Simulation summary

rev-vdW-DF2 gives a neutral W vacancy (next to 6 S) in W2S3Te (P3m1) (24-atom cell) (remark: doubtful: the moment doesn't fit the electron count, so bands are partly filled on this k-mesh) a net μ_spin per cell of 0.678 μ_B and a maximum local spin moment of 0.085 μ_B.
DFT (PBE) gives the (11-20) facet of TiNiSi4 (#166) (7.3 Å thick film) (remark: doubtful: it includes the strain energy of another functional's geometry) a surface formation energy of 1.40 J m⁻².
DFT (PBEsol) predicts that a neutral vacant S site (VS) in CdZnSSe (#160) (28-atom supercell, referenced to the pure elements) has a formation energy E_f of 2.43 eV.
Stillinger-Weber (force field) gives ordered Hg0.5Zn0.5S (#156) an average volume per atom of 22.3 Å^3/atom.
PW91 gives the (11-20) facet of α-NaFeO2-type SrHfN2 (9.9 Å thick film) an electron affinity χ of 1.90 eV.
DFT (PBEsol) gives PtNiCuAl3 (R3m) an electronic DOS in a window of about ±0.4 eV centered on the Fermi energy of 0.505 states/eV per atom.
DFT (PBE) predicts that the (010) facet of Ga2AlAs3 (#44) (18.1 Å thick film) has an electron affinity χ of 4.19 eV.
DFT (PBE) predicts that GaAl2N3 (Pm) has a lattice constant a of 5.446 Å, a b of 3.149 Å and a c-axis lattice parameter of 7.708 Å.
As measured, Sc2Si2O7 (C2/m) has a volume of 11.47 Å³/atom (diffraction). DFT (LDA) gives thortveitite-type Sc2Si2O7 an average volume per atom of 11.1 Å^3/atom.
EAM (force field) gives Fe2Ni3 (#12) a compression modulus of 176 GPa.
DFT (PBE) predicts that MgCd5S3Se3 (P3m1) has a lattice constant a of 4.270 Å and a c-axis lattice parameter of 20.84 Å.
PW91 predicts that a neutral vacant Se site (VSe) (4-fold site) in a sheet of Bi2OSe2 (20-atom supercell, referenced to the pure elements) (remark: doubtful: it includes the strain energy of another functional's geometry) has a formation energy E_f of 1.07 eV.
DFT (PBEsol) gives ordered In0.5Al0.5Sb (#156) a theoretical smallest valence-to-conduction band gap at the same k-point of 0.406 eV.
DFT (LDA) predicts that Ta substituting for Hf (site 3 of 3) in Hf3ZrS3Se5 (P3m1) (1 in 9) (remark: doubtful: the moment doesn't fit the electron count, so bands are partly filled on this k-mesh) has a net μ_spin per cell of 0.577 μ_B and a maximum local spin moment of 0.221 μ_B.
PBE+D3 gives the (10-10) facet of wurtzite CuH (4.9 Å thick film) an electron affinity χ of 4.08 eV.
PBEsol+D3(BJ) gives a two-dimensional structure of Sn2GeSe6 (#12) (1L) an E_vac − E_VBM of 5.81 eV.
vdW-DF-C09 predicts that a two-dimensional structure of SnSiS2Se2 (remark: doubtful) has an electron affinity χ of 5.69 eV.
DFT (PBEsol) predicts that MgIn2S4 (#227) has a highest zone-center phonon frequency of the computed cell of 345.1 cm^-1.
PET-OMat-S (machine-learned potential) gives Al4As3P (Pm-3m) a compression modulus of 85 GPa.
DFT (PBE) gives the (010) surface of Pt2GeSi (Pmc21) (12.2 Å film) a workfunction of 4.63 eV.
DFT (LDA) predicts that a neutral Si antisite on the Ge site (SiGe) (site 1 of 3) in ordered Ge1.5Si1.5N4 (#6) (supercell of 28 atoms) has a mean radial shift ⟨Δr⟩ of the defect's first neighbours (negative if inward) of -0.079 Å and a max. displacement of host atoms of 0.086 Å.
DFT (PBEsol) predicts that the (110) facet of Cs2RbI3 (#139) (11.3 Å thick film) has an E_vac − E_VBM of 5.50 eV.
DFT (PBE) gives the (001) facet of InBeN (#64) (10.1 Å thick film) (remark: doubtful: it includes the strain energy of another functional's geometry) a surface formation energy of 1.33 J m⁻².
RPBE gives a Ge substitutional on Al (GeAl) in TlAlF4 (#140) (1 of 4 replaced) a substitutional energy of 6.27 eV.